First-principles data

| formula | symmetry | system | theory | remark | result | experiment |
|---|---|---|---|---|---|---|
| orthorhombic Hg3PbS2Se2 | Cmm2 | - | revM11 | - | computed minimum direct energy gap 5.466 eV | - |
| Sn5S2SeTe2 | I4mm | on the lattice of Ge5S2SeTe2 | GGA-PBEsol | - | reflectivity R(λ = 589 nm) 69.43 %; refractive index n (λ = 589 nm) 3.907; k at 589 nm 5.201; refractive index n (λ = 193 nm) 1.224; k at 193 nm 2.241 | - |
| trigonal InB2NSb2 | P3m1 | - | GGA-PBEsol | without LO-TO splitting | top zone-centre optical mode 879 1/cm | - |
| orthorhombic ZnGeAs2 (zinc germanium arsenide) | Aem2 | - | HSE | - | computed band-gap energy 0.39 eV | ZnGeAs2 (I-42d): band gap 1.15 eV |
| trigonal V2Ti4C3N3 | P3m1 | - | PBEsol+DMFT | - | largest persistent d-electron local moment in the paramagnet 0.285 μ_B; largest instantaneous d-shell magnetic moment 1.752 μ_B; quasiparticle mass enhancement 1.267 | - |
| orthorhombic Ni3GeS4 | Fmm2 | - | GGA-PBEsol | - | mean atomic volume 16.3 Å3/atom | - |
| orthorhombic MnZnF4 (manganese zinc fluoride) | Pnc2 | - | SOGGA11 | not the ground state | total magnetic moment per atom 0.83 μB per atom | - |
| orthorhombic Zn4SnTe5 (zinc tin telluride) | Imm2 | - | PET-OMat-S (machine-learned potential) | - | incompressibility 35 GPa | - |